Simulation summary

Cl₂HK₃ in P-3m1, No. 164, uniaxial strain ∥ [11-20]: +1.5% by M05 => computed E_g (direct) 6.161 eV
zinc-blende mercury(II) telluride by BLYP => volume 39.1 Å³/atom [experiment: volume 33.70 Å³/atom (diffraction)]
CHfInSc₂ in P4/mmm, No. 123, uniaxial strain ∥ [110]: +1.5% by HSE06 => computed band gap 0.00 eV
Mn₅S₄Se in Cm, No. 8 by r2SCAN (remark: not the ground state; without LO-TO splitting) => ω_max(Γ) 301 cm^-1
Hf₂S₃Ti in P-62c, No. 190 by HSE06 => incompressibility 158 GPa
Cd₄MgO₅ in I4/m, No. 87 by r2SCAN => formation enthalpy -1.55 eV per atom
Zn2Cd3SSe4 in Imm2 by HSE06 => computed band gap 1.95 eV
NaGaH4 in F-43m by HSE06 => conduction-band effective mass 0.50 m_0
B₂F₁₀Li₃Na in C2/m, No. 12, under biaxial strain of -0.5% in the (001) plane by evGW0@r2SCAN => computed E_g (direct) 12.76 eV
CoPt2NiSi2 in R3m by PBEsol (remark: without LO-TO splitting) => ω_max(Γ) 393 cm^-1
BaO₈SSeSr in P3m1, No. 156, under biaxial strain of -0.5% in the (10-10) plane by mTASK => computed band gap 6.54 eV
GaNiTi in P-62m, No. 189, under biaxial strain of +0.5% in the (10-10) plane by HSE06 => computed band gap 0.00 eV
GeO₄Si in I4₁md, No. 109, uniaxial strain ∥ [110]: -2% by PBE0 => computed band gap 6.11 eV
CGe₂Sn in R3m, No. 160, under biaxial strain of -1% in the (0001) plane by r2SCAN => unit cell dimension a 3.743 Å, c-axis length 18.82 Å, ρ 6.019 g cm⁻³, average nearest-neighbor distance 2.156 Å, shortest Ge–neighbor distance in the first coordination shell 1.996 Å, maximum first-shell bond length around germanium 2.636 Å
Ca₂Ge₂SeTe₃ in Pm, No. 6 by GLLB-SC => conduction-band effective mass 0.25 m_0
AlIr₄Ti₅ in P4/mmm, No. 123 by r2SCAN+SOC => volume 15.1 Å³/atom